{"formula": "Janus SnSSe", "case": "nanosheet, N = 2 layers", "xc": "HSE06@PBE", "theoretical band-gap energy [eV]": 1.45, "experiment": "SnSSe (alloy, P-3m1): band gap 1.59 eV (nanostructure, diffuse reflectance)"}
{"formula": "Si3CGe2", "sg": "No. 44", "xc": "MS2", "theoretical band-gap energy [eV]": 0.00}